First-principles data

* tetragonal Ca₄Cd₃Pb (I4/mmm): r²SCAN volume 28 Å³/atom
* LaMnSi (P4/nmm): r²SCAN volume 22 Å³/atom
* monoclinic BaCu₂Sn₂ (C2/m): vdW-DF-cx volume 23 Å³/atom
* rhombohedral HoIr₃Ge₇ (R3̄c): r²SCAN+rVV10 volume 17 Å³/atom
* tetragonal K₂CuCl₅ (I4mm): optB86b-vdW volume 26 Å³/atom
* monoclinic Sn₃WO₆ (C2/c): r²SCAN+rVV10 volume 16 Å³/atom
* KSn2Se3 (P-3m1): r²SCAN+rVV10 volume 28 Å³/atom
* orthorhombic La₃Zn₄Ga₄ (Immm): r²SCAN volume 22 Å³/atom
* Mg7Sn4 (Immm): r²SCAN+rVV10 volume 25 Å³/atom
* orthorhombic vanadium antimonate (Pbcn): r²SCAN+rVV10 volume 13 Å³/atom
* monoclinic ordered Zr₀.₇₅Ti₀.₂₅SnO₃ (Pm): HSE volume 14 Å³/atom
* trigonal Fe₃Al₂Ge (P3̄m1): r²SCAN volume 12 Å³/atom
* cubic YNi₇O₁₂ (Im3̄): r²SCAN volume 9 Å³/atom
* Sc5Si2Te2 (Cmcm): r²SCAN volume 23 Å³/atom
* orthorhombic RbLiO (Pnma): rev-vdW-DF2 volume 17 Å³/atom; vs observed: volume 17.11 Å³/atom (diffraction)
* monoclinic sodium antimony disulfide (C2/c): HSE06+D3 volume 22 Å³/atom; vs observed: NaSbS2 (P-1): volume 23.95 Å³/atom (diffraction)
* Tm3Al5O12 (Ia-3d): HSE06+D3 volume 10 Å³/atom
* CrVO4-type InPO4 (Cmcm): B3LYP volume 13 Å³/atom; vs observed: volume 11.75 Å³/atom (diffraction)
* orthorhombic rubidium metavanadate (Pbcm): r²SCAN+rVV10 volume 17 Å³/atom; vs observed: volume 17.18 Å³/atom (diffraction)
* orthorhombic Mg₂AsN₃ (Cmc2₁): r²SCAN volume 12 Å³/atom
* hexagonal Sc₂Fe₃Si (P6₃/mmc): r²SCAN volume 14 Å³/atom
* CuAu-I In₀.₅Al₀.₅As: HSE volume 26 Å³/atom
* monoclinic ordered Ba₀.₇₅Sr₀.₂₅Y₂CuO₅ (Pm): r²SCAN+U volume 14 Å³/atom
* Mg2InAsN4 (Pmn21): r²SCAN volume 13 Å³/atom
* YTiSbO6 (P312): r²SCAN volume 12 Å³/atom
* MgSn(BO3)2 (R-3): r²SCAN+rVV10 volume 10 Å³/atom; vs observed: volume 9.55 Å³/atom (diffraction)
* cubic Gd₃Sb₅O₁₂ (I4̄3m): r²SCAN volume 16 Å³/atom; vs observed: volume 16.80 Å³/atom (diffraction)
* Ca6Zn2In (P-62m): r²SCAN+rVV10 volume 31 Å³/atom
* CaCu2Sc2O6 (I4/mmm): r²SCAN+U volume 11 Å³/atom
* monoclinic Mg₂Ga₂Te₅ (C2): HSE volume 33 Å³/atom
* cubic Cu₁₆Zn₆Si₇ (Fm3̄m): r²SCAN volume 13 Å³/atom
* cubic Ti₄WIr₃ (Im3̄m): r²SCAN volume 15 Å³/atom